We ran PET-OMAD-S (machine-learned potential) on AgCdSb (F$\bar{4}$3m, no. 216) and found that its volume is 23.4 Å³/atom.
When ZnHgSeTe (R3m, no. 160) is calculated with DFT (PBEsol), the volume is 28.2 Å³/atom.
Experimentally, AgAl (R-3m) has a volume of 17.18 Å³/atom (diffraction). We ran PET-OMat-S (machine-learned potential) on AgAl (P$\bar{6}$m2, no. 187) and found that its volume is 16.8 Å³/atom.
When Zr0.5Ti0.5Se2 (P2/m) is measured, the volume is 23.13 Å³/atom (diffraction). We ran DFT-LDA on ordered Zr$_{0.5}$Ti$_{0.5}$Se$_2$ (P2/m, no. 10) and found that its volume is 21.9 Å³/atom.